{"formula": "SrZn3Ga", "sg": "I4mm", "case": "under biaxial strain of +0.75% in the (110) plane", "xc": "PBEsol", "density of states N(E) averaged over approximately E_F ± 0.2 eV [states/eV per atom]": 0.453, "total energy per atom referenced to zero strain [meV/atom]": 0.504, "⟨σ_∥⟩ (tension positive) [GPa]": 0.739}
{"formula": "HfOI2", "sg": "R3m", "xc": "rev-vdW-DF2", "median optical transition energy [eV]": 4.553}
{"formula": "Sc2Bi2Sb2Te9", "sg": "Cm", "case": "at 2 GPa", "xc": "r2SCAN+D3(BJ)", "cell length a [Å]": 20.38, "length of lattice vector b [Å]": 4.185, "unit-cell parameter c [Å]": 14.10, "volumetric mass density [g/cm3]": 6.770, "mean nearest-neighbour distance [Å]": 2.921, "shortest Sc–neighbor distance in the first coordination shell [Å]": 2.892}
{"formula": "AuGaSTe", "sg": "P3m1", "case": "on the lattice of InGaSTe", "xc": "r2SCAN+D3(BJ)", "mean nearest-neighbour distance [Å]": 2.470, "⟨d⟩ from the Au site to its 4 NNs [Å]": 2.486}
{"formula": "SrCaZnP2", "sg": "Cmc21", "case": "under biaxial strain of -3% in the (001) plane", "xc": "PBEsol0", "computed smallest valence-to-conduction band gap at the same k-point [eV]": 2.369}
{"formula": "LiAgAl2Se4", "sg": "I-42m", "xc": "PBEsol", "shear modulus (VRH average) [GPa]": 17.72, "E_Hill [GPa]": 47.59, "elastic tensor component C11 [GPa]": 65.92, "elastic tensor component C12 [GPa]": 48.95, "elastic tensor component C13 [GPa]": 39.41}
{"formula": "VZnCd2Sn3", "sg": "C2/m", "xc": "PBEsol", "remark": "not the ground state", "lowest Γ-point phonon frequency excluding acoustic modes (imaginary reported as negative) [cm^-1]": -65.44}
{"formula": "In4BSb2As3", "sg": "R3m", "xc": "PET-OMAD-S (machine-learned potential)", "atomic volume [Å3/atom]": 27.7}
{"formula": "Ge2H12B2N2", "sg": "P21/c", "case": "at 4 GPa", "xc": "LDA", "average electron effective mass [mₑ]": 0.55}
{"formula": "C6H4N2Se", "sg": "P21/c", "case": "at 6 GPa", "xc": "r2SCAN+D3(BJ)", "lowest Γ-point phonon frequency excluding acoustic modes (imaginary reported as negative) [cm^-1]": 44.19}
{"formula": "GdSH", "sg": "P4/nmm", "case": "at 4 GPa", "xc": "HSE06", "maximum site-projected spin moment [μ_B]": 6.862}
{"formula": "PdPt2NiGe2", "sg": "P3m1", "xc": "OFR2", "density of states N(E) averaged over approximately E_F ± 0.2 eV [states/eV per atom]": 0.379}
{"formula": "C7H5Br2NO2", "sg": "P-1", "xc": "optB88-vdW", "remark": "doubtful", "average electron effective mass [mₑ]": 5.97}
{"formula": "As2SSe2", "sg": "C2/m", "case": "at 0.5 GPa", "xc": "rev-vdW-DF2", "atomic volume [Å3/atom]": 22.6}
{"formula": "Cs2PdF3Cl", "sg": "Amm2", "xc": "HSE06", "E_f [eV/atom]": -2.14}
{"formula": "ScTiPt", "sg": "P-62m", "xc": "PBEsol", "density of states N(E) averaged over approximately E_F ± 0.2 eV [states/eV per atom]": 0.745}
{"formula": "VCr5RhNi", "sg": "Pmm2", "xc": "r2SCAN", "remark": "doubtful", "net magnetic moment μ [μB/atom]": 0.45}
{"formula": "Rb2NaTa3O9", "sg": "P-3m1", "xc": "r2SCAN", "cell length a [Å]": 5.674, "unit-cell parameter c [Å]": 6.936, "volumetric mass density [g/cm3]": 7.564, "mean nearest-neighbour distance [Å]": 2.168}
{"formula": "Ni3AgSn3", "sg": "Cm", "xc": "r2SCAN", "E_f [eV/atom]": -0.04}
{"formula": "RuCoSi", "sg": "P4/nmm", "xc": "vdW-DF-C09", "computed E_g [eV]": 0.00}
{"formula": "GeI2", "sg": "P63mc", "case": "on the lattice of GeAt2", "experiment": "unstrained GeI2 (P-3m1): band gap = 2.59 eV (optical measurement)", "xc": "HSE06", "computed smallest valence-to-conduction band gap at the same k-point [eV]": 2.746}
{"formula": "MnRuSi2", "sg": "P21", "xc": "PET-OMat-S (machine-learned potential)", "remark": "without LO-TO splitting", "highest Γ-point phonon frequency [cm^-1]": 446}
{"formula": "ZrO2", "sg": "Pca21", "case": "under biaxial strain of -1.5% in the (010) plane", "xc": "r2SCAN", "hole eff. mass (directional harmonic avg.) [mₑ]": 1.869, "total energy per atom referenced to zero strain [meV/atom]": 6.780, "⟨σ_∥⟩ (tension positive) [GPa]": -6.096}
{"formula": "Hf3SSe5", "sg": "P31m", "xc": "vdW-DF2", "E_f [eV/atom]": -1.42}
{"formula": "hexagonal La2O2S", "case": "+4.5% (0001) biaxial strain, out-of-plane dimension fixed", "xc": "r2SCAN", "mean nearest-neighbour distance [Å]": 2.516, "shortest O–neighbor distance in the first coordination shell [Å]": 2.358, "d_max from O to its first coordination shell [Å]": 2.528}
{"formula": "Ni4BPb", "sg": "P4/mmm", "xc": "HSE06", "density of states N(E) averaged over approximately E_F ± 0.2 eV [states/eV per atom]": 0.381, "shear modulus (VRH average) [GPa]": 36.48, "E_Hill [GPa]": 101.4, "elastic tensor component C11 [GPa]": 206.9, "elastic tensor component C12 [GPa]": 172.8, "elastic tensor component C13 [GPa]": 98.93}
{"formula": "Ni2AuSn4", "sg": "R-3m", "xc": "r2SCAN", "atomic volume [Å3/atom]": 19.7}
{"formula": "MgTiF6", "sg": "R-3", "xc": "HSE06", "computed E_g [eV]": 6.94}
{"formula": "TiRuNiSi3", "sg": "R3m", "xc": "PBEsol", "atomic volume [Å3/atom]": 14.5}
{"formula": "In6AlAs6Sb", "sg": "R3m", "xc": "r2SCAN", "cell length a [Å]": 4.320, "unit-cell parameter c [Å]": 74.34, "volumetric mass density [g/cm3]": 5.337, "mean nearest-neighbour distance [Å]": 2.635}
{"formula": "KLiInAs", "sg": "R3m", "xc": "MACE-MPA-0 (machine-learned potential)", "atomic volume [Å3/atom]": 28.9}
{"formula": "Mo3S2Se4", "sg": "Cm", "case": "under biaxial strain of +2.25% in the (001) plane", "xc": "r2SCAN+D3(BJ)", "total energy per atom referenced to zero strain [meV/atom]": 6.868, "⟨σ_∥⟩ (tension positive) [GPa]": 2.518}